formula, symmetry, case, functional, remark, result, expt.
Ta5MoC3N3, "P3m1, trigonal", "+2% strain along [11-20], no Poisson relaxation", DFT (PBEsol), -, "near-Fermi-level density of states (DOS, window half-width ≈ 0.4 eV) 0.362 states/eV per atom; strain energy per atom 7.830 meV/atom; σ (uniaxial, tension positive) 12.25 GPa", -
VMoSe3S, P3m1, at 2 GPa, PBE+D3(BJ), -, V/N 18.1 A^3/atom, -
BiSbTe3, -, two-dimensional structure, PBE+D3, -, ionization potential (IP) 5.10 eV, -
ordered Sn0.5Ge0.5Te, -, two-dimensional structure, DFT-LDA, -, ionization potential (IP) 4.75 eV, -
SnGeSi2O8, Immm, "+2% uniaxial strain along [100], other dimensions held", r2SCAN meta-GGA, -, electron effective mass m* 0.31 m₀, -
NiZn, "R-3m, rhombohedral", constrained to the CuZn lattice, DFT-LDA, -, magnetization M 0.00 μB/atom, -
RuNi2Si, "Fm-3m, cubic", constrained to the RuNi2Ge lattice, PBE+rVV10L, -, magnetization M 0.00 μB/atom, -
Co2PtNi2, "R-3m, rhombohedral", -, EAM (force field), -, V/N 11.8 A^3/atom, -
Li2Ta2P3Cl3, "Amm2, orthorhombic", -, DFT (PBE), -, cell parameter a 8.146 angstrom; cell length b 3.270 angstrom; c-axis length 14.02 angstrom; volumetric mass density 5.114 g/cm^3; ⟨dNN⟩ 2.533 angstrom, -
1T-HfS2, P-3m1, -, PBE+D3(BJ), -, stiffness matrix element C33 44.47 GPa; stiffness matrix element C44 12.54 GPa; Poisson's ratio from the Hill-averaged bulk and shear moduli 0.210, -
Li4NH, "I41/a, tetragonal", -, PET-MAD-S 1.6 (machine-learned potential), -, V/N 9.6 A^3/atom, "volume = 9.79 Å³/atom (293 K, diffraction)"
TlInBi2, "P4/mmm, tetragonal", -, PET-MAD-S 1.6 (machine-learned potential), -, V/N 31.0 A^3/atom, -
RuPt2Ni, "P4/mmm, tetragonal", -, DFT (PBEsol), -, theoretical Eg 0.00 eV, -
ZrSi2O6, C222, -, PBE0, -, theoretical Eg 7.47 eV, -
CdSnAs2, "R-3m, rhombohedral", -, PBE+D2, -, "near-Fermi-level density of states (DOS, window half-width ≈ 0.2 eV) 0.532 states/eV per atom; mean Fermi speed 7.916 10⁵ m/s; energy relative to the I-42d phase 7.30 meV/atom", -
ordered Mg0.5Zn0.5Ga2O4, "F-43m, cubic", -, DFT (PBE), without LO-TO splitting, maximum zone-center phonon frequency (no LO-TO splitting) 660 cm^-1, -
CuRuCoNi, "F-43m, cubic", -, LDA (VWN), -, magnetization M 0.74 μB/atom, -
Li3SrAlTe4, "P-43m, cubic", ε_biax = +1% in the (001) plane, r2SCAN meta-GGA, -, hole effective mass (harmonic mean over directions) 0.843 m₀, -
Hf2Si3C5, R3m, -, PET-MAD-S 1.6 (machine-learned potential), without LO-TO splitting, maximum zone-center phonon frequency (no LO-TO splitting) 884 cm^-1, -
CoNiSnSi, "P4mm, tetragonal", constrained to the CoNiGeSi lattice, DFT (PBE), -, mean Fermi speed 3.659 10⁵ m/s, -
SiC3, P-4m2, +1.5% biaxial strain in the (001) plane, HSE06 hybrid DFT, -, theoretical minimum vertical band gap 2.731 eV, -
GeP, -, two-dimensional structure, DFT (PBEsol), -, theoretical minimum vertical band gap 1.732 eV, -
Fe2PtPd, "Cmmm, orthorhombic", at p = 8 GPa, DFT-LDA, -, "near-Fermi-level density of states (DOS, window half-width ≈ 0.2 eV) 0.652 states/eV per atom; mean Fermi speed 4.308 10⁵ m/s; DOS spin polarization near EF -38.33 %; maximum local spin moment 2.795 μ_B", -
ordered Hg0.25Cd0.75S0.5Se0.5, "P3m1, trigonal", ε_biax = +2% in the (0001) plane, Stillinger-Weber (force field), without LO-TO splitting, maximum zone-center phonon frequency (no LO-TO splitting) 349 cm^-1, -
Mo4STe7, P3m1, -, rev-vdW-DF2, -, ΔEf -0.32 eV atom⁻¹, -
CTa2, P-3m1, on the lattice of CV2, DFT (PBE), -, min. optical phonon freq. at Γ (imag. as negative) 170.6 cm^-1, -
rock-salt ScN, "Fm-3m, cubic", "under biaxial strain of +3% in the (111) plane, other dimensions fixed", PET-MAD-S 1.6 (machine-learned potential), -, strain energy per atom 29.80 meV/atom; direction-averaged in-plane stress σip (positive for tension) 13.24 GPa, -
ordered Hf0.5Zr0.5N, "C2/m, monoclinic", -, MACE-MPA-0 (machine-learned potential), -, min. optical phonon freq. at Γ (imag. as negative) 91.78 cm^-1, -
ordered In0.75Ga0.25Te, "Cmmm, orthorhombic", -, PET-MAD-S 1.6 (machine-learned potential), -, ΔEf -0.36 eV atom⁻¹, -
Ba2ScTaO6, "P4/mmm, tetragonal", under uniaxial strain of +1% in the [100] direction, SevenNet-l3i5 (machine-learned potential), -, V/N 14.5 A^3/atom, -
ordered InP0.25As0.5Sb0.25, "R3m, rhombohedral", ε_biax = -2.25% in the (0001) plane, PET-OMat-S (machine-learned potential), -, strain energy per atom 9.243 meV/atom; direction-averaged in-plane stress σip (positive for tension) -2.230 GPa, -
Hf2TiVO8, "Cm, monoclinic", ε_biax = -1% in the (100) plane, r2SCAN meta-GGA, -, V/N 12.9 A^3/atom, -